Simulation summary

DFT-r2SCAN gives monoclinic SiSeS in P2/m, no. 10 a theoretical energy band gap of 0.5 eV.
DFT-PBEsol predicts that monoclinic Li<sub>4</sub>Nb<sub>4</sub>SO<sub>7</sub> in Cm, no. 8 (+0.75% equibiaxial strain in (001)) has a theoretical energy band gap of 1.3 eV.
evGW@r2SCAN predicts that ZnTiO3 in Pnma has a theoretical energy band gap of 4.5 eV. As measured, ZnTiO3 (R-3) has a band gap of 3.1 eV.
vdW-DF3-opt1 gives monoclinic Ca<sub>2</sub>NiN<sub>2</sub> in C2/m, no. 12 (uniaxial [010] strain of -1%) a theoretical energy band gap of 0.0 eV.
PBEsol+DMFT predicts that Nb2Cr3N5 in P-6m2 has a theoretical energy band gap of 0.0 eV.
BEEF-vdW predicts that monoclinic C<sub>2</sub>H<sub>2</sub>N<sub>6</sub>O<sub>4</sub> in P2<sub>1</sub>/c, no. 14 has a theoretical energy band gap of 3.1 eV.
DFT-PBEsol gives monoclinic AgGa<sub>2</sub>S<sub>3</sub>Cl in Cm, no. 8 a theoretical energy band gap of 1.2 eV.
DFT-PBEsol gives rhombohedral MnZrF<sub>6</sub> in R-3, no. 148 a theoretical energy band gap of 2.4 eV.
DFT-HSE06 predicts that tetragonal W<sub>3</sub>Si<sub>4</sub> in I4/mmm, no. 139 has a theoretical energy band gap of 0.0 eV.
AM05+U gives Sr2CrSbO6 in C2/m (spins 120° spiral) a theoretical energy band gap of 2.0 eV.
DFT-PBEsol gives orthorhombic InS in Pnnm, no. 58 (uniaxial [100] strain of -3%) (remark: doubtful: it relaxed to a cell whose proportions differ from the given one's by over 8%) a theoretical energy band gap of 0.6 eV. Experiment gives unstrained InS (Pnnm) a band gap of 1.9 eV (single crystal, 300 K, optical measurements).
M06-SX gives In2Al6Sb5As3 in P3m1 a theoretical energy band gap of 0.5 eV.
DFT-HSE06 gives cubic ordered GaAs<sub>0.75</sub>Sb<sub>0.25</sub> in P-43m, no. 215 a theoretical energy band gap of 0.8 eV. When GaAs0.75Sb0.25 (alloy, F-43m) is measured, the band gap is 1.08 eV (film, 300 K, photoemission).
MS-PBEl gives monoclinic Mo<sub>2</sub>Cr<sub>3</sub>C<sub>2</sub> in C2/m, no. 12 (uniaxial strain ∥ [100]: +2.4%, transverse dimensions constant) a theoretical energy band gap of 0.0 eV.
HSE12s predicts that Pd3Se4 in C2/m has a theoretical energy band gap of 0.0 eV.
LDA (VWN) predicts that tetragonal Pb<sub>3</sub>HgSe<sub>4</sub> in P4/mmm, no. 123 has a theoretical energy band gap of 0.0 eV.